Simulation summary

## cubic LiNbRuGe in F4̄3m, fixed LiNbRuSi cell
GAM results
bulk modulus B: 216 GPa

## cubic Fe₃As in Pm3̄n
optB88-vdW results
bulk modulus B: 158 GPa

## NaCl-type CsF
PBEsol results
cell volume per atom: 26 A^3/atom
experiment: volume = 27.11 Å³/atom (diffraction)

## KNaTa2O6 in Amm2, +4.5% biaxial strain in the (001) plane
PBEsol results
largest K–ligand distance in the first coordination shell: 2.933 Å
strain perpendicular to the (001) plane: -3.043 %

## MoB in I41/amd, -3% uniaxial strain along [001]
r2SCAN results
average lateral strain: 0.806 %

## Hf2Ti2SnS10 in C2/m, +1.6% biaxial strain in the (100) plane
HSE06+D3(BJ) results
calculated E_gap: 1.3 eV

## monoclinic Zn₂Si₂Bi₃Sb in C2
WC results
remark: doubtful: it includes the strain energy of another functional's geometry
enthalpy of formation: 0.2 eV per atom

## monoclinic C₄H₉N₅ in C2/c, -0.5% biaxial strain parallel to (001)
B3PW91 results
calculated E_gap: 7.3 eV